Computed values

formula; space group; case; experiment; functional; remark; result
cubic perovskite lead metastannate; -; -; -; PET-OMat-S (machine-learned potential); -; "Voigt–Reuss–Hill shear modulus 79.09 GPa; VRH Young's modulus 200.6 GPa; second-order elastic constant C11 258.9 GPa; second-order elastic constant C12 86.76 GPa; second-order elastic constant C44 74.74 GPa"
trigonal PtAg₅; P3̄m1; -; -; MACE-MPA-0 (machine-learned potential); -; "Voigt–Reuss–Hill shear modulus 33.78 GPa; VRH Young's modulus 91.44 GPa; second-order elastic constant C11 172.3 GPa; second-order elastic constant C12 82.70 GPa; second-order elastic constant C13 66.25 GPa; second-order elastic constant C33 164.0 GPa"
cubic indium monoantimonide (InSb); F4̄3m; on the lattice of GaSb; unstrained InSb (zincblende, F-43m): shear modulus = 24.2 GPa (isotropic polycrystal average), Young's modulus = 61.9 GPa (isotropic polycrystal average); PBE; -; "Voigt–Reuss–Hill shear modulus 18.34 GPa; VRH Young's modulus 51.40 GPa; second-order elastic constant C11 101.9 GPa; second-order elastic constant C12 79.60 GPa; second-order elastic constant C44 25.60 GPa"
hexagonal Sc₂LuAlO₆; P6̄m2; -; -; SevenNet-0 (machine-learned potential); -; "Voigt–Reuss–Hill shear modulus 67.70 GPa; VRH Young's modulus 178.8 GPa; second-order elastic constant C11 247.5 GPa; second-order elastic constant C12 142.2 GPa; second-order elastic constant C13 110.1 GPa; second-order elastic constant C33 276.0 GPa"
cubic copper (Cu); Fm3̄m; -; shear modulus = 45 GPa (291 K), Young's modulus = 130 GPa (fcc), C11 = 169 GPa, C12 = 121.4 GPa (single crystal, 300 K), C44 = 75.4 GPa (single crystal, 298 K, adiabatic), Poisson's ratio = 0.34 (fcc, 293 K); PBEsol; doubtful; "Voigt–Reuss–Hill shear modulus 61.64 GPa; VRH Young's modulus 165.4 GPa; second-order elastic constant C11 215.7 GPa; second-order elastic constant C12 152.7 GPa; second-order elastic constant C44 96.40 GPa; Poisson's ratio from the Hill-averaged bulk and shear moduli 0.341"
rhombohedral Ta₂Nb₃P₅; R3̄m; -; -; PET-MAD-S 1.6 (machine-learned potential); -; "Voigt–Reuss–Hill shear modulus 56.35 GPa; VRH Young's modulus 150.6 GPa; second-order elastic constant C11 225.5 GPa; second-order elastic constant C12 110.4 GPa; second-order elastic constant C13 124.7 GPa; second-order elastic constant C33 211.5 GPa"
trigonal ScAlP₂; P3m1; -; -; PET-OMat-S (machine-learned potential); -; "Voigt–Reuss–Hill shear modulus 15.01 GPa; VRH Young's modulus 41.90 GPa; second-order elastic constant C11 91.55 GPa; second-order elastic constant C12 48.15 GPa; second-order elastic constant C13 55.87 GPa; second-order elastic constant C33 104.6 GPa"
tetragonal CoAgAl₂; P4/mmm; -; -; PET-OMat-S (machine-learned potential); -; "Voigt–Reuss–Hill shear modulus 49.68 GPa; VRH Young's modulus 130.5 GPa; second-order elastic constant C11 187.8 GPa; second-order elastic constant C12 91.35 GPa; second-order elastic constant C13 97.29 GPa; second-order elastic constant C33 124.3 GPa"